First-principles data

WC predicts that ZnMg2CdTe4 [Cm, monoclinic] has a calculated max. energy gap near EF of 1.486 eV and a calculated energy separation between the highest filled and lowest empty states of 1.486 eV.
r2SCAN meta-GGA gives Cd substituting for Li in antifluorite Li2S [Fm-3m] (1 in 32) a calculated max. energy gap near EF of 3.086 eV and a calculated energy separation between the highest filled and lowest empty states of 0.505 eV.
PBE0@PBE predicts that a Se-for-Cl substitution in rubidium chloride (RbCl) [Cmmm, orthorhombic] (-1.2% biaxial strain in the (110) plane, 1/16 doping) has a calculated max. energy gap near EF of 3.336 eV, a calculated energy separation between the highest filled and lowest empty states of 2.398 eV, a net spin magnetisation per cell of 1 μ_B and a largest atomic spin magnetic moment of 0.343 μ_B. Experimentally, undoped RbCl (Fm-3m) has a band gap of 8.29 eV.
DFT (PBE) predicts that a neutral Ge-on-Mg antisite defect (site 1 of 2) in Mg4GeSiO8 [P3m1, trigonal] (28-atom supercell) has a calculated max. energy gap near EF of 2.127 eV and a calculated energy separation between the highest filled and lowest empty states of 2.127 eV.
RPBE gives a neutral vacant Sb site (site 2 of 2) in NaSb [P21/c, monoclinic] (32-atom supercell) a calculated max. energy gap near EF of 0.377 eV and a calculated energy separation between the highest filled and lowest empty states of 0.000 eV. Experimentally, undoped NaSb (P21/c) has a band gap of 0.82 eV.
vdW-DF-C09 gives BiAgSCl2 [Cmcm, orthorhombic] a calculated max. energy gap near EF of 0.943 eV and a calculated energy separation between the highest filled and lowest empty states of 0.943 eV.
r2SCAN meta-GGA predicts that a neutral vacant Te site in alpha-germanium monotelluride (32-atom supercell) has a calculated max. energy gap near EF of 0.426 eV and a calculated energy separation between the highest filled and lowest empty states of 0.426 eV. Experiment gives undoped GeTe (R3m) an optical gap of 0.5 eV.
HSE06 hybrid DFT gives a neutral vacant B site in BSbO4 [I-4, tetragonal] (24-atom supercell) a calculated max. energy gap near EF of 1.027 eV, a calculated energy separation between the highest filled and lowest empty states of 0.938 eV, a net spin magnetisation per cell of 3 μ_B and a largest atomic spin magnetic moment of 0.615 μ_B.
r2SCAN meta-GGA gives an As-for-Te substitution (site 4 of 4) in Mo3WSe4Te4 [Pm, monoclinic] (with 25% arsenic) a calculated max. energy gap near EF of 0.481 eV and a calculated energy separation between the highest filled and lowest empty states of 0.000 eV.
PBEsol+D3 gives a neutral Li-on-In antisite defect in lithium indium oxide (LiInO2) [P4/nmm, tetragonal] (biaxially strained by +1.5% in the (001) plane (ordered-cell indices), supercell of 32 atoms) a calculated max. energy gap near EF of 1.466 eV and a calculated energy separation between the highest filled and lowest empty states of 0.000 eV. Experimentally, undoped LiInO2 (tetragonal, I41/amd) has a band gap of 4.0 eV (powder, UV-vis diffuse reflectance).
PW91 gives a neutral vacant Li site (site 1 of 2) in NbTaLi2O6 [R3, rhombohedral] (40-atom supercell) a calculated max. energy gap near EF of 3.285 eV and a calculated energy separation between the highest filled and lowest empty states of 0.000 eV.
HSE06@PBE gives a neutral Ge-on-Sn antisite defect in GeSnO4 [Cmmm, orthorhombic] (24-atom supercell) a calculated max. energy gap near EF of 2.545 eV and a calculated energy separation between the highest filled and lowest empty states of 2.545 eV.
HSE06@PBE predicts that a neutral Te self-interstitial in Mg2STe [P3m1, trigonal] (32-atom supercell) has a calculated max. energy gap near EF of 2.231 eV and a calculated energy separation between the highest filled and lowest empty states of 2.231 eV.
r2SCAN+D3(BJ) predicts that a neutral Te-on-Se antisite (site 1 of 2) in W2SSe2Te [P3m1] (24-atom cell) has a calculated max. energy gap near EF of 0.638 eV and a calculated energy separation between the highest filled and lowest empty states of 0.638 eV.
DFT (PBE) predicts that an In-for-Ge substitution in GeSi2N4 [Cc, monoclinic] (1/4 substitution) has a calculated max. energy gap near EF of 2.990 eV and a calculated energy separation between the highest filled and lowest empty states of 0.000 eV.
mBJ predicts that PdSr2O3 [Immm, orthorhombic] has a calculated max. energy gap near EF of 1.270 eV and a calculated energy separation between the highest filled and lowest empty states of 1.270 eV.